DFT results

ordered Cd0.75Hg0.25S [Cmmm, #65] (on the lattice of Mg3HgS4) was studied in PBEsol (remark: without LO-TO splitting), where its highest phonon wavenumber at q = 0 (without LO–TO splitting) equals 303 cm⁻¹.
Within N12, ordered Mg0.2Hg0.8S0.2Te0.8 [I-4m2, #119] (-1.5% biaxial strain in the (001) plane) (remark: without LO-TO splitting) is found to have a highest phonon wavenumber at q = 0 (without LO–TO splitting) of 260 cm⁻¹.
Within PET-MAD-S 1.6 (machine-learned potential), Cs2SeF2Cl4 [I4/mmm] (remark: without LO-TO splitting) is found to have a highest phonon wavenumber at q = 0 (without LO–TO splitting) of 433 cm⁻¹.
Within PBEsol, RbYS2 [P63/mmc] (remark: without LO-TO splitting) is found to have a highest phonon wavenumber at q = 0 (without LO–TO splitting) of 307 cm⁻¹.
MoSi2-type Zr2Pd [I4/mmm] was studied in BEEF-vdW (remark: without LO-TO splitting), where its highest phonon wavenumber at q = 0 (without LO–TO splitting) equals 222 cm⁻¹.
L10 MnAl (+1% uniaxial strain along [100]) was studied in HISS (remark: doubtful; without LO-TO splitting), where its highest phonon wavenumber at q = 0 (without LO–TO splitting) equals 268 cm⁻¹.
Within BLYP, CdSiP2 chalcopyrite (+1.5% uniaxial strain along [100]) (remark: without LO-TO splitting) is found to have a highest phonon wavenumber at q = 0 (without LO–TO splitting) of 430 cm⁻¹.
Within PBEsol, MgTiO3 [Cmcm, #63] (remark: without LO-TO splitting) is found to have a highest phonon wavenumber at q = 0 (without LO–TO splitting) of 702 cm⁻¹. When MgTiO3 (R-3) is measured, the highest zone-centre phonon is 714 cm⁻¹ (powder, 293 K, Raman spectroscopy).
Al3AsSb2 [Imm2, #44] (at 4.5 GPa) was studied in r2SCAN (remark: without LO-TO splitting), where its highest phonon wavenumber at q = 0 (without LO–TO splitting) equals 376 cm⁻¹.
Within PBEsol, alpha-VIr [Cmmm, #65] (-2.4% uniaxial strain along [010]) (remark: without LO-TO splitting) is found to have a highest phonon wavenumber at q = 0 (without LO–TO splitting) of 323 cm⁻¹.
RuB2 [Pmmn, #59] (+1.5% shear strain between [001] and [100]) was studied in HSE06 (remark: without LO-TO splitting), where its highest phonon wavenumber at q = 0 (without LO–TO splitting) equals 855 cm⁻¹.
GaAlN2 [I-42d] (-0.75% biaxial strain in the (001) plane) was studied in r2SCAN (remark: without LO-TO splitting), where its highest phonon wavenumber at q = 0 (without LO–TO splitting) equals 737 cm⁻¹.
Within r2SCAN, Zr2S [P-3m1, #164] (remark: without LO-TO splitting) is found to have a highest phonon wavenumber at q = 0 (without LO–TO splitting) of 357 cm⁻¹.
Y2Ag [I4/mcm] was studied in PET-OMat-S (machine-learned potential) (remark: without LO-TO splitting), where its highest phonon wavenumber at q = 0 (without LO–TO splitting) equals 136 cm⁻¹.
Within PET-OMAD-S (machine-learned potential), YNi2Si2 [I4/mmm, #139] (+2% biaxial strain in the (110) plane) (remark: without LO-TO splitting) is found to have a highest phonon wavenumber at q = 0 (without LO–TO splitting) of 364 cm⁻¹.
Within GFN1-xTB (tight binding), In4NP3 [Amm2, #38] (remark: without LO-TO splitting) is found to have a highest phonon wavenumber at q = 0 (without LO–TO splitting) of 368 cm⁻¹.
Sc2S [P-3m1, #164] (+2.4% uniaxial strain along [1-100]) was studied in r2SCAN (remark: without LO-TO splitting), where its highest phonon wavenumber at q = 0 (without LO–TO splitting) equals 333 cm⁻¹.
Within r2SCAN, LaSc2In [P4/mmm, #123] (on the lattice of LaY2In) (remark: without LO-TO splitting) is found to have a highest phonon wavenumber at q = 0 (without LO–TO splitting) of 141 cm⁻¹.
TaPtAl [Imma] was studied in r2SCAN (remark: without LO-TO splitting), where its highest phonon wavenumber at q = 0 (without LO–TO splitting) equals 518 cm⁻¹.
Within MACE-MPA-0 (machine-learned potential), PdNiCuIn [I-4m2, #119] (remark: without LO-TO splitting) is found to have a highest phonon wavenumber at q = 0 (without LO–TO splitting) of 195 cm⁻¹.
Within MACE-MPA-0+D3(BJ) (machine-learned potential), SrVZnF6 [P312, #149] (remark: without LO-TO splitting) is found to have a highest phonon wavenumber at q = 0 (without LO–TO splitting) of 428 cm⁻¹.
Within r2SCAN, HfGe2Si3N8 [R-3m, #166] (remark: without LO-TO splitting) is found to have a highest phonon wavenumber at q = 0 (without LO–TO splitting) of 915 cm⁻¹.
Co2ZnGe2 [P-3m1] was studied in r2SCAN (remark: without LO-TO splitting), where its highest phonon wavenumber at q = 0 (without LO–TO splitting) equals 298 cm⁻¹.
VSb4 [C2/c, #15] was studied in PET-OMat-S (machine-learned potential) (remark: without LO-TO splitting), where its highest phonon wavenumber at q = 0 (without LO–TO splitting) equals 242 cm⁻¹.
Ba2CdO3 [Immm, #71] was studied in MACE-MPA-0 (machine-learned potential) (remark: without LO-TO splitting), where its highest phonon wavenumber at q = 0 (without LO–TO splitting) equals 352 cm⁻¹.
Within PBEsol, ordered LaP0.25As0.25Sb0.5 [P2/m, #10] (+1% uniaxial strain along [001], other dimensions held) (remark: without LO-TO splitting) is found to have a highest phonon wavenumber at q = 0 (without LO–TO splitting) of 205 cm⁻¹.
SrPbSO6 [P312, #149] (on the lattice of CaPbSO6) was studied in MACE-MPA-0+D3(BJ) (machine-learned potential) (remark: without LO-TO splitting), where its highest phonon wavenumber at q = 0 (without LO–TO splitting) equals 691 cm⁻¹.
Within WC, Pd2AgSn2 [P-3m1, #164] (remark: without LO-TO splitting) is found to have a highest phonon wavenumber at q = 0 (without LO–TO splitting) of 183 cm⁻¹.
Within PBEsol, TlInS2 [R3m] (remark: without LO-TO splitting) is found to have a highest phonon wavenumber at q = 0 (without LO–TO splitting) of 267 cm⁻¹.
PbSe2 [I4/mcm, #140] (+1.5% biaxial strain in the (001) plane, other dimensions held) was studied in LDA (remark: without LO-TO splitting), where its highest phonon wavenumber at q = 0 (without LO–TO splitting) equals 255 cm⁻¹.
Within PBEsol, ordered Al0.5Ga0.5P0.25As0.75 [Pmm2, #25] (remark: without LO-TO splitting) is found to have a highest phonon wavenumber at q = 0 (without LO–TO splitting) of 413 cm⁻¹.
Within r2SCAN, W2Co3Al [Cmmm] (-3.6% biaxial strain in the (001) plane) (remark: without LO-TO splitting) is found to have a highest phonon wavenumber at q = 0 (without LO–TO splitting) of 462 cm⁻¹.